Computed values

## BaSiS₃ (C2/m, no. 12)
revM11 results
theoretical energy band gap: 8.80 eV

## magnesium pyrovanadate (C2/m, no. 12)
SCAN results
remark: doubtful: the cells may differ in a second way, such as a distortion that only some of them made, so their differences needn't come from the stated change
theoretical energy band gap: 2.74 eV

## rock-salt CdS (Fm-3m)
MS-B86bl results
theoretical energy band gap: 0.53 eV
lab value: CdS (phase not stated): band gap = 2.4 eV (bulk crystal)

## barium zincate (P3₁21, no. 152)
DD-r2SCANH results
theoretical energy band gap: 5.01 eV

## Ti4Al (I4/m), on the lattice of Zr4Al
PBEsol+DMFT results
theoretical energy band gap: 0.00 eV

## D022 VNi3 (I4/mmm)
TM results
theoretical energy band gap: 0.00 eV

## Ti₂ZrS₅Se (Cm, no. 8)
optB86b-vdW results
theoretical energy band gap: 0.00 eV

## Mg-Zr-Ru compound MgZrRu₄ (F4̄3m, no. 216), +2% (001) biaxial strain
DFT-HSE06 results
theoretical energy band gap: 0.00 eV

## Cu-Pt compound Cu₃Pt (R3̄m, no. 166)
DFT-HSE06 results
theoretical energy band gap: 0.00 eV
lab value: Cu3Pt (disordered fcc (A1), Fm-3m): band gap = 0 eV (metallic, no gap)

## Pt4PdAu (P2/m)
DFT-HSE06 results
theoretical energy band gap: 0.00 eV

## Pt-Au-Cu compound Pt₄AuCu (P4/mmm, no. 123)
rev-vdW-DF2 results
theoretical energy band gap: 0.00 eV

## Pt-Al-Ga compound PtAl₄Ga (P4/mmm, no. 123)
optB88-vdW results
theoretical energy band gap: 0.00 eV

## VTaO₄ (vanadium tantalum oxide) (I4₁md, no. 109)
r2SCAN+rVV10 results
theoretical energy band gap: 0.45 eV

## Ni-Lu-Zn compound NiLuZn (P6̄2m, no. 189)
HISS results
theoretical energy band gap: 0.00 eV

## K2CdPbO4 (P2/m)
evGW@r2SCAN results
theoretical energy band gap: 2.54 eV

## BaBTe₃ (P1, no. 1)
DFT-HSE06 results
theoretical energy band gap: 1.30 eV

## Sc₄InAl₂N₇ (scandium indium aluminum nitride) (R3m, no. 160)
DFT-HSE06 results
theoretical energy band gap: 1.90 eV

## magnesium gallium selenide (Fd3̄m, no. 227)
evGW0@r2SCAN results
theoretical energy band gap: 1.69 eV
lab value: MgGa2Se4 (defect chalcopyrite-like, tetragonal, I-4): band gap = 2.96 eV (powder, 300 K, UV-Vis-NIR diffuse reflectance)

## double perovskite ScBa₂SbO₆
DFT-HSE06 results
theoretical energy band gap: 5.35 eV
lab value: band gap = 4.2 eV (powder, diffuse reflectance)

## Hf₂N₂Se (P3̄m1, no. 164)
DFT-HSE06 results
theoretical energy band gap: 1.43 eV

## SnSi₂ (tin silicide) (I4₁/amd, no. 141), -0.75% (001) biaxial strain
DFT-HSE06 results
theoretical energy band gap: 0.66 eV

## ordered Sn₀.₃₇₅Si₀.₁₂₅Ge₀.₅ (Pmm2, no. 25), external pressure of 3 GPa
DFT-HSE06 results
remark: doubtful
theoretical energy band gap: 0.23 eV

## PbCd₄Se₅ (lead cadmium selenide) (Imm2, no. 44)
LMBJ results
theoretical energy band gap: 2.07 eV

## ordered Hf₀.₅Ti₀.₅N (Pmmn, no. 59)
DFT-PBEsol results
theoretical energy band gap: 0.00 eV